Computed values

In the lab, undoped RbZn2BO3Br2 (R32) shows an optical gap of 5.79 eV (UV absorption edge). With HSE06, we obtain for a neutral B vacancy in RbZn2BO3Br2 [R32] (36-atom cell) a calculated largest spacing between adjacent energy levels near the Fermi level of 2.818 eV, a calculated highest occupied to lowest unoccupied eigenvalue gap of 2.818 eV, a total spin moment ms of the cell of 3 μB and a largest single-site spin moment (m_max) of 0.881 μB.

As measured, undoped HfS3 (P21/m) has a band gap of 1.95 eV. With r2SCAN+D3(BJ), we obtain for an I atom occupying a S lattice site (site 3 of 3) in monoclinic HfS3 (hafnium trisulfide) [P21/m] (1-in-24 replacement) (remark: doubtful: the cell may not be fully relaxed) a calculated largest spacing between adjacent energy levels near the Fermi level of 0.290 eV.

Experimentally, undoped Li0.5Ag0.5GaSe2 (alloy, I-42d) has a band gap of 2.2 eV. Calculations on a neutral Ga vacancy (site 2 of 2) in tetragonal lithium silver gallium selenide LiAgGa2Se4 [I-4] (32 atoms per supercell) with LDA yield a calculated largest spacing between adjacent energy levels near the Fermi level of 1.167 eV and a calculated highest occupied to lowest unoccupied eigenvalue gap of 0.000 eV.

With revM06, we obtain for tetragonal silver mercury gallium sulfide AgHg2GaS4 [I-42m] a calculated largest spacing between adjacent energy levels near the Fermi level of 2.641 eV and a calculated highest occupied to lowest unoccupied eigenvalue gap of 2.641 eV.

Calculations on WMoSSe3 [P-6m2] with DD-r2SCANH yield a calculated largest spacing between adjacent energy levels near the Fermi level of 1.021 eV and a calculated highest occupied to lowest unoccupied eigenvalue gap of 1.021 eV.

With HISS, we obtain for a neutral Rb-on-K antisite in Rb2KAu3Bi2 [R-3m] (32-atom cell) a calculated largest spacing between adjacent energy levels near the Fermi level of 1.480 eV and a calculated highest occupied to lowest unoccupied eigenvalue gap of 1.480 eV.

With HSEsol, we obtain for a neutral La vacancy in La2ZrO5 [Cmcm] (32-atom cell) (remark: doubtful) a calculated largest spacing between adjacent energy levels near the Fermi level of 2.494 eV.

When undoped CaTiO3 (orthorhombic, Pnma) is measured, the band gap is 3.6 eV. With HSE12s, we obtain for neutral interstitial O in rhombohedral CaTiO3 (calcium titanium oxide) [R-3] (40 atoms per supercell) a calculated largest spacing between adjacent energy levels near the Fermi level of 5.460 eV and a calculated highest occupied to lowest unoccupied eigenvalue gap of 5.460 eV.

With PBEsol, we obtain for orthorhombic Ga3AlP2As2 [Cmm2] a calculated largest spacing between adjacent energy levels near the Fermi level of 1.164 eV and a calculated highest occupied to lowest unoccupied eigenvalue gap of 1.164 eV.

With HSE06, we obtain for rhombohedral Cd7Se3Te4 [R3m] a calculated largest spacing between adjacent energy levels near the Fermi level of 1.041 eV and a calculated highest occupied to lowest unoccupied eigenvalue gap of 1.041 eV.

Calculations on Bi2Ge2O7 [C2/m] with HISS+SOC yield a calculated largest spacing between adjacent energy levels near the Fermi level of 3.428 eV and a calculated highest occupied to lowest unoccupied eigenvalue gap of 3.428 eV.

With HSE06, we obtain for a Br atom occupying a F lattice site in cubic rubidium lead zinc fluoride Rb2PbZnF6 [Fm-3m] (1-in-24 replacement) a calculated largest spacing between adjacent energy levels near the Fermi level of 4.973 eV and a calculated highest occupied to lowest unoccupied eigenvalue gap of 4.973 eV.

As measured, undoped CuInS2 (chalcopyrite, I-42d) has a band gap of 1.5 eV (298 K). With HISS, we obtain for a Tl atom occupying an In lattice site in chalcopyrite copper indium sulfide (Tl doping level: 6.25%) a calculated largest spacing between adjacent energy levels near the Fermi level of 1.821 eV and a calculated highest occupied to lowest unoccupied eigenvalue gap of 1.821 eV.

Measurements on WO3 (hexagonal, P6/mmm) find a band gap of 2.74 eV (nanostructure, UV-vis diffuse reflectance). Calculations on hexagonal WO3 [P6/mmm] with r2SCANh yield a calculated largest spacing between adjacent energy levels near the Fermi level of 1.628 eV and a calculated highest occupied to lowest unoccupied eigenvalue gap of 1.628 eV.

With HSE06, we obtain for a neutral K-on-Au antisite in K3Au3As2 [R-3m] (32-atom cell) a calculated largest spacing between adjacent energy levels near the Fermi level of 0.699 eV and a calculated highest occupied to lowest unoccupied eigenvalue gap of 0.699 eV.

Calculations on orthorhombic ordered TiCl1.5I1.5 [Amm2] with LDA (remark: doubtful) yield a calculated largest spacing between adjacent energy levels near the Fermi level of 0.283 eV.